Computed values

DFT (PBEsol) gives CoPd4PtSi3 (Pm, No. 6) a volume of 13.6 A^3/atom. MACE-MPA-0 (machine-learned potential) gives AuYOSe (R3m, No. 160) a heat of formation of -1.51 eV atom⁻¹. DFT (PBEsol) gives NiPtFe2 (Pmmm, No. 47) a unit-cell edge length a of 2.610 Å, a lattice parameter b of 3.613 Å, a cell length c of 5.154 Å, a crystallographic density Dx of 12.49 g/cm³ and an avg. NN distance rNN of 2.483 Å. PET-OMat-S (machine-learned potential) predicts that TiWCN (R3m, No. 160) has a polycrystalline shear modulus in the Voigt-Reuss-Hill approximation of 141.2 GPa, an E_VRH of 365.1 GPa, a stiffness matrix element C11 of 483.2 GPa, a stiffness matrix element C12 of 197.1 GPa, a stiffness matrix element C13 of 201.2 GPa and a stiffness matrix element C33 of 478.6 GPa. DFT (PBE) predicts that Al9CuAgIr (P4mm, No. 99) ((001)-plane biaxial strain: +2.25%) has an average DOS within approximately ±0.4 eV of the Fermi level of 0.353 states/eV per atom and a direction-averaged in-plane stress σip (positive for tension) of 3.562 GPa. DFT (PBE) gives Al2Sn (Immm, No. 71) (keeping the GaAl2 lattice) an avg. NN distance rNN of 2.791 Å and an average nearest-neighbor distance at the 12-coordinate Sn site of 2.900 Å. When Cu (Fm-3m) is measured, the volume is 11.83 Å³/atom (diffraction). optB88-vdW gives fcc Cu a volume of 11.7 A^3/atom. PW91 predicts that ZnNiCa (Imma, No. 74) (under 3 GPa pressure) has an average DOS within approximately ±0.2 eV of the Fermi level of 0.616 states/eV per atom. SevenNet-l3i5 (machine-learned potential) predicts that Ga4AlAs3Sb2 (Cm) (-0.8% biaxial strain in the (001) plane) has a total energy per atom referenced to zero strain of 0.898 meV/atom and a direction-averaged in-plane stress σip (positive for tension) of -0.699 GPa. DFT (LDA) predicts that W2SSe3 (Pmn21) (-2.25% biaxial strain in the (001) plane, other dimensions held) has a reciprocal of the direction-averaged inverse hole effective mass of 0.886 m_e. DFT (PBEsol) predicts that VTaN2 (P-6, No. 174) has a heat of formation of -1.29 eV atom⁻¹. LAK predicts that a sheet of Ge2SSe (+4% uniaxial strain along a shortest lattice vector, other dimensions held) has a calculated minimum direct energy gap of 1.468 eV. Experimentally, Hg (P21/c) has a volume of 45.13 Å³/atom (diffraction). DFT (PBEsol) predicts that beta-Hg has a volume of 24.1 A^3/atom. PET-MAD-S 1.6+D3(BJ) (machine-learned potential) predicts that PbZrN2 (P3m1) has a volume of 19.5 A^3/atom. DFT (r2SCAN) gives ZrO2 (P42/nmc) (remark: doubtful: it includes the strain energy of another functional's geometry) a ΔE relative to Pca21 of 10.70 meV/atom. Experiment gives SnMgNi2 (Fm-3m) a volume of 14.17 Å³/atom (diffraction). DFT (PBEsol) predicts that SnMgNi2 (Fm-3m, No. 225) has a volume of 14.1 A^3/atom.